Q: What does r²SCAN+U give for monoclinic K4 Ni3 O7 (C2)?
A: The volume is 16 Å³ per atom.

Task: estimate the r²SCAN+D4 result for AsTeCl (P63mc).
Answer: volume 27 Å³ per atom

Q: What does r²SCANh give for monoclinic Ca2 I1 P3 (C2/c)?
A: The volume is 30 Å³ per atom.

Q: What does r²SCAN+rVV10 give for monoclinic Al2 Hg3 Te6 (C2)?
A: The volume is 33 Å³ per atom.

Q: What does r²SCAN give for triclinic Ag3 F8 (P-1)?
A: The volume is 14 Å³ per atom.
As measured, Ag3 F8 (P21/c) has a volume of 13.71 Å³/atom (diffraction).

Task: estimate the r²SCAN result for trigonal As2 Gd1 K1 Li2 (P-3m1).
Answer: volume 23 Å³ per atom

Q: What does r²SCAN give for monoclinic Bi1 Cs1 F6 Rb2 (P2₁)?
A: The volume is 22 Å³ per atom.

Task: estimate the r²SCAN result for triclinic N15 Na3 Rb2 (P-1).
Answer: volume 17 Å³ per atom